Simulation summary

compound & symmetry & system & theory & remark & result & lab value \\
\hline
TiGa$_{3}$N$_{4}$ & Pm$\bar{3}$m & - & GGA-PBEsol & - & volume 9.6 A^3/atom & - \\
Hf$_{2}$AgCd & P4mm & - & PW91 & - & volume 20.9 A^3/atom & - \\
GeSi5 & I-4m2 & at 1 GPa & Tersoff (force field) & - & softest optical mode frequency at q = 0 (negative if unstable) 166.9 cm⁻¹ & - \\
ZrFe$_{4}$Al$_{8}$ & I4/mmm & alternating spin-up and spin-down (101) planes & LAK & doubtful: it includes the strain energy of another functional's geometry & energy relative to the ferromagnetically initialized state 417.3 meV per Fe atom & - \\
Ca$_{3}$BN$_{3}$ & P4/mmm & - & HSE06@PBE & - & calculated min. direct gap 1.616 eV & - \\
FeInF$_{5}$ & Cmcm & - & PBE+U & - & volume 15.7 A^3/atom & - \\
zinc blende GaAs & F$\bar{4}$3m & ε$_{biax}$ = +1.5% in the (110) plane & PBEsol+D3(BJ) & - & volume 22.5 A^3/atom & unstrained GaAs (F-43m): volume 22.59 Å³/atom (diffraction) \\
Y4Bi2NbSbSe14 & C2/m & - & SevenNet-0 (machine-learned potential) & without LO-TO splitting & highest Γ-point phonon frequency 212 cm⁻¹ & - \\
PbSi4CGe4 & R3m & - & MACE-MPA-0 (machine-learned potential) & - & volume 22.6 A^3/atom & - \\
Sb$_{4}$GaVS$_{10}$ & Cm & - & PET-MAD-S 1.6 (machine-learned potential) & - & softest optical mode frequency at q = 0 (negative if unstable) 28.15 cm⁻¹ & - \\
Ta$_{2}$MoCd & Fm$\bar{3}$m & - & r2SCAN+SOC & - & volume 17.7 A^3/atom & - \\
Sb2Se3 & - & sheet & GGA-PBEsol & - & ionization energy 5.41 eV & - \\
Ti$_{7}$NiSi$_{8}$ & Pm & ε$_{biax}$ = -1.5% in the (001) plane & PET-OMat-S (machine-learned potential) & - & volume 14.3 A^3/atom & - \\
CuPt-type In$_{0.5}$Ga$_{0.5}$P & - & - & GGA-PBE & - & volume 23.6 A^3/atom & - \\
SrCaTiMnO$_{6}$ & Pmmm & - & GGA-PBEsol & - & volume 11.0 A^3/atom & - \\
Cu$_{2}$GeSe$_{3}$ & Cc & - & GGA-PBEsol & - & volume 21.3 A^3/atom & volume 21.48 Å³/atom (293 K, diffraction) \\
CeC$_{3}$O$_{6}$H$_{3}$ & R3m & - & r²SCAN & - & electronic DOS in a window of about ±0.4 eV centered on the Fermi energy 0.221 states/eV per atom; degree of spin polarisation around E$_{F}$ 100 %; max. atomic spin moment m$_{s}$ 0.963 Bohr magnetons & - \\
WMoSe4 & - & sheet & LDA & - & electron affinity (EA) 4.02 eV & - \\
YScIn$_{2}$N$_{4}$ & R$\bar{3}$m & ordering with R$\bar{3}$m symmetry, 33% of pairs unlike & LDA & - & m$_{h}$* (harmonic average over directions) 0.418 m_0 & - \\
pseudocubic CdIn$_{2}$Se$_{4}$ & - & ε$_{biax}$ = +0.5% in the (001) plane & r²SCAN & doubtful & m$_{h}$* (harmonic average over directions) 0.422 m_0 & - \\
PtGe & Pm-3m & - & GGA-PBE & doubtful & shear sound speed (polycrystalline) 0.751 km/s & - \\
ScGaBi2O6 & R3 & -0.8% uniaxial strain along [11-20] & CHGNet 0.3.0 (machine-learned potential) & - & strain energy 0.224 meV atom⁻¹; tension-positive uniaxial stress -0.715 GPa & - \\
ordered In$_{0.5}$Al$_{1.5}$O$_{3}$ & R3 & ε$_{biax}$ = +2.4% in the (0001) plane & GGA-PBEsol & - & volume 9.8 A^3/atom & - \\
δ-NbN & - & - & GGA-PBEsol & - & electronic DOS in a window of about ±0.2 eV centered on the Fermi energy 0.475 states/eV per atom; average electron speed at the Fermi level 8.618 10⁵ m/s & - \\
TaMoN$_{2}$ & P$\bar{6}$m2 & - & PET-OMAD-S (machine-learned potential) & - & K$_{0}$ 331 GPa & - \\
2H-BaCoO3 & P63/mmc & -1% biaxial strain in the (0001) plane & GGA-PBEsol & - & unit-cell parameter a 5.559 Å; c-axis length 4.734 Å; mass density 6.404 g/cm^3; average distance from each atom to its closest neighbor 2.054 Å; shortest center-to-vertex distance in the Ba coordination polyhedron 2.784 Å; maximum first-shell bond length around barium 2.949 Å & unstrained BaCoO3 (BaNiO3 type, P63/mmc): density 6.1 g/cm³; unstrained BaCoO3 (P63/mmc): a = 5.65, c = 4.75 Å (powder X-ray diffraction) \\
MnFe$_{7}$B$_{4}$ & Amm2 & at 2.5 GPa & optB86b-vdW & - & electronic DOS in a window of about ±0.4 eV centered on the Fermi energy 0.928 states/eV per atom; degree of spin polarisation around E$_{F}$ -1.99 %; max. atomic spin moment m$_{s}$ 1.782 Bohr magnetons & - \\
NaH$_{6}$TeO$_{6}$F & R3 & - & GGA-PBE & - & unit-cell parameter a 6.149 Å; c-axis length 13.56 Å; mass density 3.048 g/cm^3; average distance from each atom to its closest neighbor 1.198 Å & - \\
GaAlN2 & R3m & at 0.5 GPa & GGA-PBE & - & volume 11.2 A^3/atom & - \\
LuNi$_{2}$B$_{2}$C & I4/mmm & uniaxial strain ε = +0.75% along [110] & MACE-MPA-0 (machine-learned potential) & - & strain energy 0.521 meV atom⁻¹; tension-positive uniaxial stress 2.091 GPa & - \\
RuCoNiSi6 & I4mm & at 1.5 GPa & r²SCAN & - & volume 13.3 A^3/atom & - \\
hexagonal La2O2S & P-3m1 & +2.4% biaxial strain in the (10-10) plane & HSE06@PBE & - & calculated bandgap 4.22 eV & - \\